DFT results

Formula; System; Functional; Mean atomic volume [Å^3/atom]; experiment
NaCl-type scandium monosulfide; +0.75% biaxial strain in the (110) plane; PET-OMAD-S (machine-learned potential); 17.2; unstrained ScS (Fm-3m): volume 17.23 Å³/atom (diffraction)